1. Rb3LiMn2ScF11 (space group Fmmm): r2SCAN+U average volume per atom 14.3 Å³/atom
2. TiV2O5 (space group Cc): r2SCAN+U average volume per atom 10.5 Å³/atom
3. LaCu2InO5 (space group Pnma): r²SCAN average volume per atom 12.2 Å³/atom
4. SrIr2O5 (space group Pm): r²SCAN average volume per atom 11.9 Å³/atom
5. Na3CaY3Te7 (space group R3m): r2SCAN+rVV10 average volume per atom 31.4 Å³/atom
6. Sr2ZnSiS5 (space group P21/c): r²SCAN average volume per atom 23.5 Å³/atom
7. Rh3B2 (space group C2/m), spin-unpolarized: r²SCAN average volume per atom 10.8 Å³/atom
8. antifluorite Rh2P: GGA-PBEsol average volume per atom 13.7 Å³/atom [experiment: volume 13.90 Å³/atom (diffraction)]
9. CdGa2O2 (space group P21/c): r²SCAN average volume per atom 16.0 Å³/atom
10. NiFe2SiO6 (space group C2/m): HSE average volume per atom 10.1 Å³/atom
11. ordered Ta0.5Nb0.5Ir3 (space group Fm-3m): r²SCAN average volume per atom 14.8 Å³/atom
12. Pd2HfO5 (space group Pnma): r²SCAN average volume per atom 11.3 Å³/atom
13. Li2Mg2NiMnMo2O8 (space group C222): r2SCAN+U average volume per atom 9.8 Å³/atom
14. V3Mn4Ga (space group P4/mmm): r²SCAN average volume per atom 13.5 Å³/atom
15. V2Sn (space group I4/mmm): r²SCAN average volume per atom 17.4 Å³/atom
16. ordered Cd0.4Zn0.6O (space group P21): r²SCAN average volume per atom 13.4 Å³/atom